Calculated properties

When Ti2FeRuB2 [Pmn2_1, no. 31] is calculated with DFT-PBEsol, the density is 7.02 g/cm³ and the states at Fermi level is 0.58 per eV per atom.

We ran DFT (r2SCAN) on MnFeCoSi [F-43m, no. 216] and found that its largest atomic moment is 2.82 μB, its magnetisation is 1.08 T, its size of the spin polarisation at Fermi level is 98 % and its lead of parallel spins over the best other order is 59 meV per magnetic atom. Measurements on MnFeCoSi (F-43m) find an ordered moment of 2.22 μB (polycrystal, for Mn, 295 K, XMCD sum rules) and a saturation moment per atom of 0.8825 μB (single crystal, 50 K, magnetometry).

We ran DFT (r2SCAN) on UIrO6 [R-3] and found that its density is 7.58 g/cm³, its cohesive energy is 5.56 eV/atom and its states at Fermi level is 0.15 per eV per atom.

When ZrBeB6 [Fm-3m, no. 225] is calculated with DFT-PBE, the magnetic moment is 0.00 μB per atom.

We ran hybrid DFT (HSE06) on AsSeI [P3m1, no. 156] and found that its calculated least direct gap is 1.75 eV.

We ran r2SCAN+rVV10 on TlTaS3 [Pnma, no. 62] and found that its shear modulus is 20 GPa and its Young's modulus is 52 GPa.

We ran DFT (r2SCAN) on NbVNi2B2 [Pmn2_1, no. 31] and found that its volume is 10.2 Å³ per atom.

We ran DFT (r2SCAN) on AgAlS2 [P3m1, no. 156] and found that its shear modulus is 34 GPa and its Young's modulus is 89 GPa.

When Li2AuGe [F-43m] is calculated with DFT-PBE, the magnetic moment is 0.00 μB per atom.

When La2NiGaO6 [C2/m, no. 12] is calculated with r2SCAN+U, the calculated least direct gap is 0.79 eV.

We ran PBE+D3 on C2NS2Cl3 [P-1, no. 2] and found that its volume is 20.4 Å³ per atom. Measurements on C2NS2Cl3 (P212121) find a volume of 20.88 Å³/atom (173 K, diffraction).

When NiTeO4 [P21/c] is calculated with a test of r2SCAN+U's magnetic order (no splitting calculated), the mean altermagnetic splitting in HSE06 is 0.000 eV.

When BiAsO4 [I41/a] is calculated with r2SCAN+rVV10, the volume is 12.5 Å³ per atom. Experiment gives it a volume of 12.58 Å³/atom (diffraction).

We ran DFT (r2SCAN) on LiMn2Sb2 [P-4m2, no. 115] and found that its largest atomic moment is 4.35 μB, its magnetisation is 0.81 T, its size of the spin polarisation at Fermi level is 100 % and its lead of parallel spins over the best other order is 67 meV per magnetic atom.

When YI3 [R-3] is calculated with r2SCAN+D4, the magnetic moment is 0.00 μB per atom.

We ran DFT (r2SCAN) on Zr2Fe3Zn [P6_3/mmc, no. 194] and found that its density is 7.63 g/cm³, its energy above competing phases is 48 meV/atom, its cohesive energy is 4.67 eV/atom and its states at Fermi level is 0.36 per eV per atom.

When RaCa2Bi2 [P-3m1] is calculated with r2SCAN with spin-orbit coupling, the spin splitting at the valence edge in r2SCAN is 0.000 meV, the Rashba coefficient of the valence edge in r2SCAN is 0.00 eV Å, the spin splitting at the conduction edge in r2SCAN is 0.000 meV, the Rashba coefficient of the conduction edge in r2SCAN is 0.00 eV Å and the valley splitting of the valence edge in r2SCAN is 0.000 meV.

We ran DFT (r2SCAN) on Na3Fe2CuAs3 [Cmme, no. 67] and found that its formation energy is -0.42 eV per atom.

When HgCdO2 [C2/m, no. 12] is calculated with r2SCANh, the calculated least direct gap is 1.79 eV, the density is 8.90 g/cm³ and the energy above competing phases is -17 meV/atom.

When RbCuZn3S4 [R3m, no. 160] is calculated with HSEsol, the calculated least direct gap is 1.36 eV, the density is 4.32 g/cm³ and the energy above competing phases is 35 meV/atom.

We ran DFT-PBE on Sr2MgBi2 [Ibam, no. 72] and found that its volume is 36.3 Å³ per atom.

When BiNiO3 [P-1] is calculated with r2SCAN+U, the volume is 11.8 Å³ per atom.

We ran HSEsol on LuAgS2 [R-3m, no. 166] and found that its calculated least direct gap is 3.33 eV, its density is 7.15 g/cm³ and its energy above competing phases is 32 meV/atom.

We ran derived from PBEsol and from the RPA on formation and cohesion (on PBE's orbitals) on zinc-blende PdH and found that its correction by the RPA to the formation energy is 0.15 eV per atom.